{"formula": "tetragonal Bi₂ScO₄Br", "sg": "P4/mmm, no. 123", "xc": "r2SCAN meta-GGA", "formation energy per atom [eV per atom]": -2.1}
{"formula": "tetragonal YbTiGe", "sg": "P4/nmm, no. 129", "xc": "r2SCAN meta-GGA", "formation energy per atom [eV per atom]": -0.7}
{"formula": "orthorhombic Li₂CuPO₄", "sg": "Pmn2₁, no. 31", "xc": "r2SCAN meta-GGA", "formation energy per atom [eV per atom]": -2.1}
{"formula": "NaCuS", "sg": "P63/mmc", "xc": "HSEsol", "formation energy per atom [eV per atom]": -0.8}
{"formula": "monoclinic MnB₂O₄", "sg": "P2₁, no. 4", "xc": "r²SCAN+U", "formation energy per atom [eV per atom]": -2.5}
{"formula": "rhombohedral Na₂Fe(CO₃)₂", "sg": "R3̄, no. 148", "xc": "r2SCAN meta-GGA", "formation energy per atom [eV per atom]": -1.7}
{"formula": "triclinic Bi₄Co₃MnO₁₂", "sg": "P1, no. 1", "xc": "r2SCAN meta-GGA", "formation energy per atom [eV per atom]": -1.3}
{"formula": "monoclinic WS₃", "sg": "P2₁/m, no. 11", "xc": "r²SCAN+rVV10", "formation energy per atom [eV per atom]": -0.4}
{"formula": "trigonal LiMgAlAs₂", "sg": "P3m1, no. 156", "xc": "r2SCAN meta-GGA", "formation energy per atom [eV per atom]": -0.7}
{"formula": "tetragonal Ca₃Mn₃SnGe₂", "sg": "P4/nmm, no. 129", "xc": "DFT (PBE)", "formation energy per atom [eV per atom]": -0.4}
{"formula": "tetragonal Cs₂TiI₄Br₂", "sg": "I4/mmm, no. 139", "xc": "r²SCAN+rVV10", "formation energy per atom [eV per atom]": -1.5}
{"formula": "Ir2O2(BO3)", "sg": "C2/c", "xc": "DFT (PBEsol)", "formation energy per atom [eV per atom]": -1.2}
{"formula": "Li5BO4", "sg": "Cmcm", "xc": "r²SCAN+rVV10", "formation energy per atom [eV per atom]": -2.3}
{"formula": "orthorhombic Fe₂CrO₄", "sg": "Imma, no. 74", "xc": "r²SCAN+U", "formation energy per atom [eV per atom]": -1.9}
{"formula": "Li2MnTe2", "sg": "Ibam", "xc": "r²SCAN+rVV10", "formation energy per atom [eV per atom]": -0.9}
{"formula": "monoclinic RbCrF₃", "sg": "C2/c, no. 15", "xc": "r²SCAN+U", "formation energy per atom [eV per atom]": -2.9}
{"formula": "orthorhombic LiLaGdSbTe₂", "sg": "Cmcm, no. 63", "xc": "r2SCAN meta-GGA", "formation energy per atom [eV per atom]": -1.5}
{"formula": "BaBeTe2", "sg": "C2/c", "xc": "r2SCAN meta-GGA", "formation energy per atom [eV per atom]": -1.2}
{"formula": "trigonal BaPb(AsO₄)₂", "sg": "P321, no. 150", "xc": "r2SCAN meta-GGA", "formation energy per atom [eV per atom]": -1.6}
{"formula": "hexagonal Na₂Au₃In", "sg": "P6₃/mmc, no. 194", "xc": "r2SCAN meta-GGA", "formation energy per atom [eV per atom]": -0.4}
{"formula": "orthorhombic VO₂F", "sg": "Pmn2₁, no. 31", "xc": "r²SCAN+U+rVV10", "formation energy per atom [eV per atom]": -2.4}
{"formula": "triclinic PdSCl₂", "sg": "P1̄, no. 2", "xc": "r²SCAN+rVV10", "formation energy per atom [eV per atom]": -0.5}
{"formula": "trigonal NaLuHgF₆", "sg": "P3, no. 143", "xc": "PBE0", "formation energy per atom [eV per atom]": -3.0}
{"formula": "orthorhombic YOF", "sg": "Pca2₁, no. 29", "xc": "HSE06 hybrid DFT", "formation energy per atom [eV per atom]": -4.0, "observed": "YOF (R-3m): formation enthalpy = -1235 kJ/mol (powder, 298 K, oxide melt drop solution calorimetry)"}
{"formula": "rhombohedral NaScS₂", "sg": "R3̄m, no. 166", "xc": "r²SCAN+rVV10", "formation energy per atom [eV per atom]": -2.0}
{"formula": "tetragonal BaYMn₂O₅", "sg": "P4/mmm, no. 123", "xc": "DFT (PBE)", "formation energy per atom [eV per atom]": -2.4}
{"formula": "triclinic AgCr₂O₄(SO₄)₂", "sg": "P1̄, no. 2", "xc": "r2SCAN meta-GGA", "formation energy per atom [eV per atom]": -1.4}
{"formula": "LuN", "sg": "Fm-3m", "xc": "r²SCAN+rVV10", "formation energy per atom [eV per atom]": -2.2, "observed": "formation enthalpy = -339 kJ/mol (rock salt)"}
{"formula": "monoclinic GePN₃", "sg": "Cc, no. 9", "xc": "r²SCAN+rVV10", "formation energy per atom [eV per atom]": -0.3}
{"formula": "tetragonal Cu₂FeRuS₄", "sg": "I4̄2m, no. 121", "xc": "r2SCAN meta-GGA", "formation energy per atom [eV per atom]": -0.4}
{"formula": "trigonal PbBiInTe₄", "sg": "P3m1, no. 156", "xc": "r²SCAN+rVV10", "formation energy per atom [eV per atom]": -0.4}
{"formula": "orthorhombic Rb₂Pd₃Se₄", "sg": "Fmmm, no. 69", "xc": "HSEsol", "formation energy per atom [eV per atom]": -0.9}